Computed values

Zn₆S₄SeTe (#156) by Stillinger-Weber (force field) => volume per atom 22.0 Å3/atom
Au₇Ag₂In₂ (#12), [001] axis strained uniaxially by +0.5% by GGA-PBEsol => N(E) within ~0.4 eV of E_F 0.312 states/eV per atom
Mg₂CrTaN₄ (#10), [100] axis strained uniaxially by +1.5% by HSE => longest Mg–neighbour distance in the first coordination sphere 2.229 Å, mean strain normal to the load axis -0.249 %
hexagonal La2O3 (P-3m1), +1% uniaxial strain along [11-20] by LAK => E_strained − E_unstrained 0.422 meV/atom, longitudinal stress in uniaxial tension (+) or compression (−) 0.846 GPa
W (Pm-3n) by vdW-DF3-opt1 => volume per atom 16.0 Å3/atom [expt.: volume = 16.42 Å³/atom (diffraction)]
BaMgZnBi2 (Cmc21) by MACE-MPA-0 (machine-learned potential) => volume per atom 31.8 Å3/atom
Zr₃Nb₃Ir₂ (#25), +2.25% [100]/[001] shear strain by GGA-PBEsol => N(E) within ~0.2 eV of E_F 0.819 states/eV per atom, E_strained − E_unstrained 1.405 meV/atom, tangential stress 1.121 GPa
YCrGa₅ (#123), magnetic moments reversed on every other (100) plane by GGA-PBEsol => net spin moment 0.00 μB/atom